First-principles data

orthorhombic strontium hafnium titanium oxide Sr2HfTiO6 (space group Amm2), +1.5% isotropic strain within the (100) plane | GGA-PBE | lattice constant a 7.928 Å | lattice constant b 5.863 Å | lattice constant c 5.932 Å | density 5.994 g/cm³ | mean distance to the nearest neighbour 2.073 Å | shortest distance from Sr to its first shell of neighbours 2.610 Å
GaBO2Se (space group Ima2) | GGA-PBEsol | volume 14.3 Å³ per atom
hexagonal tungsten disilicide | GGA-PBE | elastic constant C44 137.8 GPa | Poisson's ratio (Hill average) 0.227 | longitudinal speed of sound in a polycrystal 6.541 km/s | transverse speed of sound in a polycrystal 3.889 km/s | elastic Debye temperature 536.8 K [experiment: WSi2 (I4/mmm): Poisson's ratio = 0.14, Debye temperature = 715 K]
trigonal intermetallic RuCo (space group P3m1), [0001] axis strained uniaxially by -0.8% | GGA-PBEsol | calculated band gap 0.00 eV
orthorhombic Mg2Pb3S4Se (space group Imm2), under +1.5% shear between [001] and [100] | GGA-PBEsol | calculated band gap 0.69 eV
Sr7CaTi8O24 (space group Pm-3m), -1% biaxial strain in the (111) plane | rigid-ion Morse (force field) | energy relative to the unstrained cell 2.904 meV/atom | mean in-plane stress, positive in tension -3.951 GPa
AlB2-type vanadium diboride | r2SCAN meta-GGA | density of states within about 0.2 eV of the Fermi level 0.380 states/eV per atom | mean Fermi velocity 5.102 10⁵ m/s
ScGe2SbS5, sheet, in-plane strain: +1%, biaxial | GGA-PBE (remark: doubtful) | ionization potential 6.49 eV
Ir3In (space group Pm-3m) | r2SCAN meta-GGA (remark: doubtful) | mean Fermi velocity 3.320 10⁵ m/s
cubic arsenic (As) (space group Pm-3m) | PET-MAD-S 1.6 (machine-learned potential) | volume 20.0 Å³ per atom [experiment: As (R-3m): volume = 21.53 Å³/atom (diffraction)]
Ti2SiCN2 (space group P3m1) | GGA-PBEsol | density 5.011 g/cm³ | mean distance to the nearest neighbour 2.023 Å | lattice constant a 2.924 Å | lattice constant c 7.334 Å | mean distance from the Si site to its 3 nearest neighbours 1.949 Å
trigonal Cd2Zn6S7Se (space group P3m1), +1.6% biaxial (0001) strain at constant perpendicular cell length | PBEsol+D3 | calculated band gap 1.43 eV
molybdenum rhenium telluride MoReTe4, sheet | DFT-LDA | density of states within about 0.2 eV of the Fermi level 0.366 states/eV per atom
cubic PbTiO3 (space group Pm-3m), started as Pm-3m | GGA-PBEsol | lowest optical phonon at the zone centre (negative if imaginary) -147.0 cm⁻¹ | mean electronic relative permittivity 8.634 [experiment: PbTiO3 (P4mm): electronic permittivity = 6.25]
rhombohedral Cu3TaTe3Se (space group R3m), -1.2% isotropic strain within the (10-10) plane | GGA-PBEsol (remark: doubtful) | shortest distance from Cu to its first shell of neighbours 2.417 Å | strain normal to the (10-10) plane 0.804 %
tetragonal tin hafnium oxide SnHfO4 (space group P-42_1m) | GLLB-SC | hole mass (harmonic mean over directions) 1.546 m_e
chalcopyrite copper gallium telluride | PET-MAD-S 1.6 (machine-learned potential) | elastic constant C44 33.45 GPa | Poisson's ratio (Hill average) 0.297 | longitudinal speed of sound in a polycrystal 3.774 km/s | transverse speed of sound in a polycrystal 2.029 km/s | elastic Debye temperature 223.6 K [experiment: longitudinal speed of sound = 3.817 km/s, transverse speed of sound = 2.115 km/s (polycrystal, ultrasonic pulse-echo), Debye temperature = 183 K (chalcopyrite)]
InSbSe2Te, sheet | HSE06 hybrid DFT | calculated band gap 1.04 eV
trigonal ZrSSe (space group P3m1) | rev-vdW-DF2 | bulk modulus 37 GPa
cubic silicon diarsenide (SiAs2) (space group Pa-3), cell parameters taken from SiP2 | GGA-PBEsol | density of states within about 0.4 eV of the Fermi level 0.147 states/eV per atom | shear modulus (Hill average) 89.42 GPa | Young's modulus (Hill average) 232.1 GPa | elastic constant C11 297.9 GPa | elastic constant C12 137.9 GPa | elastic constant C44 96.31 GPa
γ-tin nitride | HSE06@PBE | calculated smallest direct gap 1.210 eV [experiment: band gap = 1.55 eV (γ, spinel)]
Sc2GaAlO6 (space group R3), -1.5% biaxial strain in the (0001) plane | DFT-LDA | mean electron effective mass 2.24 electron masses
rhombohedral ScSbSe2Te (space group R3m) | PBE+D3(BJ) | calculated smallest direct gap 1.172 eV
hexagonal gadolinium nickel phosphide Gd2NiP2 (space group P6_3/mmc) | PBE+U | net magnetic moment 2.84 μB per atom
B3 aluminum phosphide, [110] axis strained uniaxially by +3.6% | GGA-PBE (remark: without LO-TO splitting) | highest zone-center phonon frequency 427 cm⁻¹ [experiment: unstrained AlP (zincblende, F-43m): zone-centre TO phonon = 439.4 cm⁻¹ (single crystal)]
Ni3Al4 (space group R-3m) | GGA-PBEsol | density of states within about 0.2 eV of the Fermi level 0.570 states/eV per atom
tetragonal calcium strontium titanium oxide CaSrTi2O6 (space group P4/mmm) | RPBE (remark: doubtful) | hole mass (harmonic mean over directions) 1.184 m_e
rhombohedral ordered Ta0.5Nb0.5C (space group R-3m), [1-100] axis strained uniaxially by -1.5% | GGA-PBEsol | mean transverse strain 0.382 %
GeSi3 (space group Pmn21), +1.5% biaxial strain in the (001) plane, other dimensions held | HSE06@PBE | calculated band gap 0.96 eV
orthorhombic As2SiO5 (space group Cmc2_1) | HSE06@PBE | calculated band gap 4.27 eV
trigonal rhenium ditelluride (ReTe2) (space group P-3m1) | PET-OMat-S (machine-learned potential) (remark: doubtful: it includes the strain energy of another functional's geometry) | energy relative to the trigonal prismatic (2H) structure 103.5 meV/atom
monoclinic niobium titanium silicide NbTi3Si4 (space group Pm) | r²SCAN+rVV10 | density of states within about 0.2 eV of the Fermi level 0.456 states/eV per atom